Simulation summary

At the HSE06 level, Zn4SeTe2S (#8) (+1.6% [001] uniaxial strain, lateral dimensions fixed) shows a calculated Eg (direct) of 1.758 eV, a direction-averaged hole mass mh (harmonic mean) of 0.345 m0, a strain energy of 1.603 meV per atom and a uniaxial normal stress (compression negative) of 1.411 GPa.
According to HSE06, PdRb2H6 (#225) has a calculated Eg (direct) of 4.549 eV, a Hill shear modulus of 7.29 GPa, a VRH Young's modulus of 18.68 GPa, an elastic stiffness c11 of 24.01 GPa, an elastic stiffness c12 of 9.30 GPa and an elastic stiffness c44 of 7.25 GPa.
According to r²SCAN+SOC, Mg2HgSeTe2 (#21) has a calculated Eg (direct) of 0.727 eV.
At the rVV10 level, C18H10Cl2O2Te2 (#2) shows a calculated Eg (direct) of 0.829 eV.
At the LDA level, C2H4FNS (#2) shows a calculated Eg (direct) of 2.658 eV.
According to HSE06, ZrPbO3 (#38) (+1.5% axial strain in the [001] direction) has a calculated Eg (direct) of 4.045 eV, a direction-averaged hole mass mh (harmonic mean) of 0.577 m0, a strain energy of 1.423 meV per atom and a uniaxial normal stress (compression negative) of 2.053 GPa.
According to DD-r²SCANH, SnBaLi2O4 (#121) has a calculated Eg (direct) of 5.501 eV.
According to TASK, PdCsC2N2Br (#139) (P = 2 GPa) has a calculated Eg (direct) of 1.117 eV.
According to BLYP, Ta2O5 (#12) (remark: doubtful: a label or description may not fit the structure that was computed) has a calculated Eg (direct) of 3.377 eV. Experimentally, Ta2O5 (Amm2) has a band gap of 4.0 eV (powder, diffuse reflectance).
According to r2SCAN, AgYPo2 (R-3m) has a calculated Eg (direct) of 1.506 eV.
According to HSE06, Cs2SiAsP (#46) has a calculated Eg (direct) of 2.339 eV and a direction-averaged hole mass mh (harmonic mean) of 0.764 m0.
According to GW (G₀W₀@HSE06), Sn2SrRb2S4 (#12) (+2% biaxial strain parallel to (001)) has a calculated Eg (direct) of 2.101 eV.
According to DD-RSH-CAM, Ca4SrBaP2As2 (#107) (using the BaSrCa4P2Sb2 cell parameters) has a calculated Eg (direct) of 2.249 eV.
At the PBE0 level, Cd2Mg2Cs4Sb3P (#42) (P = 1.5 GPa) shows a calculated Eg (direct) of 1.670 eV.
At the M06-SX level, Ti4Sn3SrO12 (#38) (-1% axial strain in the [010] direction) shows a calculated Eg (direct) of 2.835 eV.
At the HSE06+D3 level, C4H4N8O2 (#14) (-2.4% axial strain in the [001] direction) shows a calculated Eg (direct) of 3.562 eV, a direction-averaged hole mass mh (harmonic mean) of 3.131 m0, a strain energy of 0.096 meV per atom and a uniaxial normal stress (compression negative) of -0.090 GPa.
At the HSE06 level, Ca3Ga3Si2SbO14 (P321) (-1.5% biaxial strain in the (0001) plane) shows a calculated Eg (direct) of 5.705 eV, a strain energy of 3.674 meV per atom and a direction-averaged in-plane stress σip (positive for tension) of -2.976 GPa.
At the GW (G₀W₀@PBE) level, Al6GaP4As3 (#160) shows a calculated Eg (direct) of 2.572 eV.
At the PBEsol level, Pb2SnTeO4Br2 (#38) (+2.4% biaxial strain parallel to (100)) shows a calculated Eg (direct) of 1.618 eV.
According to WC, ordered BaSe0.5Te0.5 (#129) has a calculated Eg (direct) of 1.181 eV.
According to r2SCAN, SnTi3O8 (#3) has a calculated Eg (direct) of 2.977 eV.
At the HSE12 level, AgLiGe2 (#187) shows a calculated Eg (direct) of 1.173 eV and a direction-averaged hole mass mh (harmonic mean) of 0.532 m0.
According to r²SCANh, VCu2NaS4 (#111) has a calculated Eg (direct) of 1.996 eV.
At the LDA level, Al3Ga3Sb2PAs3 (#8) (-1.5% axial strain in the [100] direction) shows a calculated Eg (direct) of 0.846 eV.